Computed values

At the HSE06 level, CdTiN2 in I4_1/amd, #141 shows a theoretical band-gap energy of 0.81 eV.
According to r²SCAN, Ru2NiAl3 in P4/mmm, #123 (+0.8% uniaxial strain along [001]) has a cell length a of 2.969 Å, a unit cell dimension c of 8.751 Å, a crystallographic density Dx of 7.356 g cm⁻³, a mean nearest-neighbor separation of 2.543 Å, a shortest bond length from Al to its first coordination sphere of 2.530 Å and a largest Al–ligand distance in the first coordination shell of 2.969 Å.
According to rev-vdW-DF2, Hf2TiSe6 in R-3, #148 has a ΔEf of -1.27 eV per atom.
When UMn2Ge2 (I4/mmm) is measured, the net moment is 1.2 μB/atom (roughly, at a low temperature, by pulsed-field magnetisation, on a single crystal). According to HLE17, UMn2Ge2 in I4/mmm (+1.2% biaxial strain in the (001) plane) (remark: doubtful) has a total magnetic moment per atom of 0.77 μB per atom.
As measured, TiO2 (Pbca) has a band gap of 3.2 eV (brookite, approximate). According to LDA, brookite (TiO2) has a theoretical band-gap energy of 2.18 eV.
According to PBEsol+DMFT, HfMn3Li8 in P3m1, #156 (on the lattice of HfMn3Zn8) has a largest local d moment surviving at long times in the paramagnet of 3.788 μ_B and a largest equal-time local magnetic moment of any d shell of 3.848 μ_B.
According to r²SCAN, Rb2PdPtO4 in Amm2 (-1.2% biaxial strain in the (100) plane) has a cell volume per atom of 21.1 Å3/atom.
According to PBEsol, Zr3NbTa6Si8 in P1, #1 has a ΔEf of -0.82 eV per atom.